Within DD-PBE0, M'-type YTaO<sub>4</sub> (-0.5% biaxial strain in the (010) plane) is found to have a calculated min. direct gap of 6.693 eV. Experiment gives unstrained YTaO4 (C2/c) an optical gap of 5.0 eV (single crystal, absorption edge from Tauc plots of polarized transmittance).
CsCl-type RhAl was studied in DFT-LDA, where its cell volume per atom equals 12.9 A^3/atom.
O3 S1 [P2<sub>1</sub>/c, no. 14] (+3% biaxial strain in the (010) plane, other dimensions held) was studied in evGW@r2SCAN, where its calculated E<sub>gap</sub> equals 10.43 eV.
Within r2SCAN+D3(BJ), Al1 In3 Se6 [Cm, no. 8] is found to have a cell volume per atom of 25.9 A^3/atom.
Within GW (G0W0 from PBEsol), Rh4Bi4Se3S [R3] (+1.6% uniaxial strain along [11-20]) is found to have a calculated E<sub>gap</sub> of 0.56 eV.
Within HSE06 hybrid DFT, As1 Cu1 Na2 [Cmcm, no. 63] is found to have a calculated min. direct gap of 1.363 eV.
Within PBEsol+DMFT, AlB2-type VB2 [P6/mmm] is found to have a largest screened d-shell local moment in the paramagnetic phase of 0.134 Bohr magnetons, a largest instantaneous d-shell magnetic moment of 1.761 Bohr magnetons and a quasiparticle mass enhancement 1/Z of 1.188.
La4Mg3Ga [R-3m] (at 3 GPa) was studied in r2SCAN meta-GGA, where its cell volume per atom equals 28.0 A^3/atom.
Al1 Ga1 N1 Sb1 [P3m1, no. 156] was studied in SevenNet-l3i5 (machine-learned potential), where its E<sub>form</sub> equals -0.32 eV/atom.
Within HSE06 hybrid DFT, Rh1 V1 [Cmmm, no. 65] (+1.6% uniaxial strain along [001], other dimensions held) is found to have a lowest Γ-point phonon frequency excluding acoustic modes (imaginary reported as negative) of 151.5 1/cm.
Within DFT-LDA, RhSc2AlS6 [R-3] is found to have an electron effective mass m* of 1.24 m_e.
SrMg2As2O8 [R-3] was studied in DFT (PBEsol), where its static ε<sub>r</sub> equals 25.7.
Within DFT-LDA, Cd2 Se1 Te3 Zn2 [Pmm2, no. 25] is found to have a cell volume per atom of 28.8 A^3/atom.
Hf1 S3 Te1 Zr1 [Cm, no. 8] (-1.5% biaxial strain in the (100) plane) was studied in vdW-DF-C09, where its electronic density of states near the Fermi level (within about 0.2 eV) equals 0.133 states/eV per atom.
Within DFT (PBEsol), As1 Ba1 Lu1 O6 Sr1 [F-43m, no. 216] is found to have a cell volume per atom of 13.0 A^3/atom.
O1 Sn1 [P6<sub>3</sub>mc, no. 186] was studied in rVV10, where its lowest Γ-point phonon frequency excluding acoustic modes (imaginary reported as negative) equals 28.66 1/cm.
Mg5 O6 Zn1 [P-3m1, no. 164] (+0.75% biaxial strain in the (0001) plane) was studied in PET-OMat-S (machine-learned potential), where its orientation-averaged phonon thermal conductivity at 300 K equals 10.07 W m-1 K-1, its basal-plane (⊥ c) lattice thermal conductivity at T = 300 K equals 11.76 W m-1 K-1, its c-axis κ<sub>lat</sub> at 300 K equals 6.687 W m-1 K-1 and its mean phonon thermal conductivity κ<sub>ph</sub> at 300 K, excluding phonon-isotope scattering equals 10.43 W m-1 K-1.
Within PET-MAD-S 1.6 (machine-learned potential), LiMgPtSb [F-43m] is found to have a cell volume per atom of 16.9 A^3/atom.
Within DFT (PBEsol), Ag2 P2 Zr1 [P-3m1, no. 164] is found to have a C<sub>33</sub> of 161.7 GPa, a C<sub>44</sub> of 61.92 GPa, a Hill-averaged Poisson ratio of 0.312, an isotropic aggregate V<sub>P</sub> of 5.249 km/s, a shear sound speed (polycrystalline) of 2.743 km/s and a θ<sub>D</sub> from elastic constants of 350.2 K.
Within r2SCAN meta-GGA, As1 Ge1 P1 Zn1 [R3m, no. 160] (at 4 GPa) is found to have a relative volume variation of -4.944 %.
Within HSE06 hybrid DFT, Ba1 Fe2 P4 Rh2 Sr1 [C222, no. 21] is found to have an isotropic aggregate V<sub>P</sub> of 5.412 km/s, a shear sound speed (polycrystalline) of 3.143 km/s and a θ<sub>D</sub> from elastic constants of 396.4 K.
Within HSE06 hybrid DFT, C15 LaNi2 [Fd-3m] is found to have a cell volume per atom of 16.4 A^3/atom. Experimentally, LaNi2 (Fd-3m) has a volume of 15.86 Å³/atom (diffraction).
Mg4 S1 Se3 [R3m, no. 160] was studied in PET-MAD-S 1.6 (machine-learned potential), where its orientation-averaged phonon thermal conductivity at 300 K equals 16.17 W m-1 K-1, its basal-plane (⊥ c) lattice thermal conductivity at T = 300 K equals 18.80 W m-1 K-1 and its mean phonon thermal conductivity κ<sub>ph</sub> at 300 K, excluding phonon-isotope scattering equals 17.43 W m-1 K-1.
Within DFT (PBEsol), ZrGe2CuN [P4/mmm] is found to have an electronic density of states near the Fermi level (within about 0.2 eV) of 0.312 states/eV per atom.